Simulation summary

Task: estimate the r2SCAN+U result for AgCuNiF6 [P-1].
Answer: magnetisation 0.21 T

Q: What does r²SCAN give for MnNiAs [No. 62]?
A: The magnetisation is 1.12 T and the spin polarisation at Fermi level is 78 %.

Task: estimate the r²SCAN result for double perovskite Ba$_{2}$ZnReO$_{6}$.
Answer: magnetisation 0.088 T
In the lab, Ba2ZnReO6 (Fm-3m) shows a net moment of 0.024 μB/atom (roughly, the net moment of a canted ferromagnet, at 2 K, by SQUID magnetometry, on a polycrystal).

Q: What does r²SCAN give for Sr5Ca [Pmmn]?
A: The magnetisation is 0.037 T and the spin polarisation at Fermi level is -16 %.

Task: estimate the r²SCAN result for Ba$_{2}$YF$_{8}$ [No. 12].
Answer: magnetisation 0.070 T and spin polarisation at Fermi level -100 %

Q: What does r2SCAN+U give for ZnVO$_{3}$ [No. 15]?
A: The magnetisation is 0.22 T.

Q: What does r2SCAN+rVV10 give for C12H10Co2O11S2 [C2/c]?
A: The magnetisation is 0.19 T.

Task: estimate the r²SCAN result for Cs$_{4}$PaO$_{2}$(CO$_{3}$)$_{3}$ [No. 15].
Answer: magnetisation 0.032 T

Task: estimate the r²SCAN result for VNiPt$_{4}$ [No. 12].
Answer: magnetisation 0.25 T and spin polarisation at Fermi level -1 %

Q: What does r²SCAN give for CeUPu$_{2}$N$_{4}$ [No. 10]?
A: The magnetisation is 0.90 T and the spin polarisation at Fermi level is -26 %.

Task: estimate the r²SCAN result for Fe$_{2}$As$_{3}$Te [No. 6].
Answer: magnetisation 0.006 T and spin polarisation at Fermi level 14 %

Task: estimate the r2SCAN+rVV10 result for Li$_{2}$Y$_{2}$PaSe$_{6}$ [No. 12].
Answer: magnetisation 0.042 T

Task: estimate the r²SCAN result for Fe2Ni5Pt2 [C2/m].
Answer: magnetisation 1.13 T and spin polarisation at Fermi level -61 %

Task: estimate the r²SCAN result for tricobalt boride (Co$_{3}$B) [No. 82].
Answer: magnetisation 1.43 T and spin polarisation at Fermi level -61 %
In experiments on Co3B (Fe3C type, Pnma), the saturation moment per atom is 0.833 μB.

Task: estimate the r2SCAN+U result for Mg$_{30}$NiFeO$_{32}$ [No. 123].
Answer: magnetisation 0.039 T

Q: What does r²SCAN give for Y$_{2}$Sc [No. 8]?
A: The magnetisation is 0.26 T and the spin polarisation at Fermi level is -3 %.

Q: What does r2SCAN+U give for ZnNi$_{2}$O$_{4}$ [No. 8]?
A: The magnetisation is 0.11 T.

Task: estimate the r²SCAN result for cubic perovskite LiEuH$_{3}$.
Answer: magnetisation 1.58 T and spin polarisation at Fermi level 100 %

Task: estimate the r²SCAN result for TaV$_{3}$Ru$_{4}$ [No. 166].
Answer: magnetisation 0.33 T and spin polarisation at Fermi level 61 %

Task: estimate the r2SCAN+rVV10 result for AgNpBr$_{4}$ [No. 10].
Answer: magnetisation 0.25 T

Q: What does r²SCAN give for Rb3ZnO3 [C2/m]?
A: The magnetisation is 0.083 T and the spin polarisation at Fermi level is -100 %.

Task: estimate the r²SCAN result for WCo7 [P-6m2].
Answer: magnetisation 1.15 T and spin polarisation at Fermi level -50 %

Task: estimate the r²SCAN result for Np$_{3}$S$_{5}$ [No. 62].
Answer: magnetisation 0.71 T

Task: estimate the r²SCAN result for MnRh$_{3}$Ga$_{4}$ [No. 123].
Answer: magnetisation 0.29 T and spin polarisation at Fermi level 1 %